TiWNiAl in F-43m was studied in DFT-r2SCAN, where its density ρ equals 9.313 g/cc, its mean nearest-neighbour (NN) spacing equals 2.639 Å, its lattice constant a equals 6.094 Å and its average W-site bond length (8 nearest neighbors) equals 2.639 Å.
Within DFT-r2SCAN, Ti2ZnAl in I4/mmm is found to have a formation energy of -0.34 eV per atom.
Within DFT-r2SCAN, Zr2ZnIn in P4/mmm is found to have a calculated band-gap energy of 0.00 eV.
Li6PO5I in F-43m was studied in SevenNet-0+D3(BJ) (machine-learned potential), where its B0 equals 62 GPa.
SrMgSe4 in I222 was studied in MACE-MPA-0 (machine-learned potential), where its B0 equals 37 GPa.
CsCuSe in Cmcm was studied in DFT-r2SCAN, where its formation energy equals -0.86 eV per atom.
Within B3LYP+SOC, RaPdCl6 in R-3m is found to have a calculated band-gap energy of 2.20 eV.
Within GAM, Nb2AuC in R-3m is found to have a formation energy of -0.11 eV per atom.
InN in F-43m (-4.5% biaxial strain in the (110) plane) was studied in HSE12s, where its atomic volume equals 14.5 Å³ per atom. In experiments on unstrained InN (P63mc), the volume is 15.39 Å³/atom (diffraction).
Within rMS-RPBEl, Zr2GaC in R3m is found to have an atomic volume of 17.1 Å³ per atom.
Within DFT-HSE06, Ba5Sb2OTe in P4/mmm is found to have a formation energy of -1.73 eV per atom.
MoGeO2 in C2/m (-1% biaxial strain in the (010) plane) was studied in DFT-r2SCAN (remark: doubtful; without LO-TO splitting), where its highest Γ-point phonon frequency equals 589 1/cm.
Zr2CO in R-3m ([0001] axis strained uniaxially by -0.5%) was studied in DFT-r2SCAN, where its resistivity–mean free path product in the basal plane equals 9.598 10⁻¹⁶ Ω m², its ρλ figure of merit for c-axis transport equals 30.03 10⁻¹⁶ Ω m², its elastic strain energy equals 0.258 meV/atom and its uniaxial stress (tension positive) equals -1.320 GPa.
Within DFT (LDA), HfSnPtSe6 in R3 ((0001) plane strained biaxially by +2.4%) is found to have a calculated band-gap energy of 0.25 eV.
Within BEEF-vdW, Zn3GaN4 in P-43m is found to have a B0 of 130 GPa.
Li2TaNbO6 in R3 was studied in DFT-PBEsol, where its G_VRH equals 79.28 GPa, its Hill-averaged Young's modulus equals 195.9 GPa, its max. Γ phonon freq. (computed cell) equals 890.7 1/cm, its LiNbO3–LiTaO3 mixing energy (R3c endmembers as reference) equals 1.799 meV/atom, its νH equals 0.236 and its polycrystalline longitudinal sound velocity equals 6.149 km/s.